DFT results

C6H14N2 [P21/c], +0.75% biaxial strain in the (001) plane by HSE06+D3 => computed direct gap E_g,dir 5.857 eV, direction-averaged hole mass m_h (harmonic mean) 2.167 m_0
HgCr2O4 [I41/amd], -3% biaxial strain parallel to (100) by HISS => computed direct gap E_g,dir 3.840 eV, largest local spin magnetic moment μ_spin 2.478 μ_B [observed: HgCr2O4 (Fd-3m): ordered moment 1.74 μB (for Cr, assuming a single magnetic phase, at a low temperature, by neutron diffraction, on a polycrystal)]
ordered Ba0.5Sr0.5TiSn2O6 [I4mm] by evGW0@r2SCAN => computed direct gap E_g,dir 3.772 eV
PbMgSe2 [Pmc21] by HSE => computed direct gap E_g,dir 2.726 eV, median optical transition energy E_med 5.411 eV
K5CuAs2 [R-3m] by LDA => computed direct gap E_g,dir 0.570 eV
Cs2PbZn2S4 [C2/m], +1.6% biaxial strain parallel to (001) by HSE => computed direct gap E_g,dir 2.573 eV, median optical transition energy E_med 6.174 eV
Mg3Nb2O8 [C2/m], uniaxial [100] strain of -3%, laterally clamped by HSE => computed direct gap E_g,dir 6.062 eV, median optical transition energy E_med 10.10 eV
CsCN5O2 [Cc], keeping the RbCN5O2 lattice by GW (G₀W₀@PBE) => computed direct gap E_g,dir 6.186 eV
YLuO3 [Pnma], +3% biaxial strain in (100), no Poisson relaxation by PBE0 => computed direct gap E_g,dir 6.341 eV
SrTiP2O8 [C2/c] by HSE => computed direct gap E_g,dir 4.533 eV
C11H24Cl6In2Te2 [P-1] by HSE06+D3 => computed direct gap E_g,dir 4.642 eV
CdHg3S4 [P-43m], -1.5% biaxial strain in the (110) plane by r²SCAN => computed direct gap E_g,dir 0.187 eV
ordered Mg0.5Zn0.5O [P3m1], uniaxial strain ε = -3% along [11-20] by HSE => computed direct gap E_g,dir 3.454 eV [observed: Mg0.5Zn0.5O (alloy, P63mc): band gap 4.5 eV (film)]
ScCuSO [R3m] by GGA-PBEsol => computed direct gap E_g,dir 1.516 eV
HfGeO4 [Cmmm], -2.4% biaxial strain parallel to (100) by r2SCANh => computed direct gap E_g,dir 3.302 eV, median optical transition energy E_med 11.79 eV
ordered Ga0.4Al0.6N [C2/m] by LDA => computed direct gap E_g,dir 2.572 eV [observed: Ga0.4Al0.6N (alloy, P63mc): band gap 5.0 eV (film, 10 K, band-edge photoluminescence peak)]
C18H10Cl2 [P-1], under 6 GPa by rVV10 (remark: doubtful: the cell isn't fully relaxed) => computed direct gap E_g,dir 0.834 eV
ordered Ga0.5Al0.5Se0.875S0.125 [P3m1], under 4.5 GPa by r2SCAN-L => computed direct gap E_g,dir 1.564 eV
ordered Ba0.5Sr0.5Ge2O3 [Amm2] by DSH => computed direct gap E_g,dir 2.752 eV
HfGeN2O [Cc], -0.5% biaxial strain parallel to (001) by ωB97X => computed direct gap E_g,dir 9.259 eV
TlVF8 [Amm2] by evGW0@r2SCAN => computed direct gap E_g,dir 5.650 eV
paratellurite (TeO2), +3% biaxial strain in (001), no Poisson relaxation by LAK => computed direct gap E_g,dir 3.472 eV [observed: unstrained TeO2 (alpha-TeO2 (paratellurite), P41212): smallest direct gap 3.79 eV (powder, diffuse reflectance spectroscopy)]
Zr2SnSe6 [P-31m] by BEEF-vdW (remark: doubtful: the gap is so narrow that the bands may be crossed or inverted) => computed direct gap E_g,dir 0.380 eV
BaSrLaBiO6 [Cm] by LDA => computed direct gap E_g,dir 2.334 eV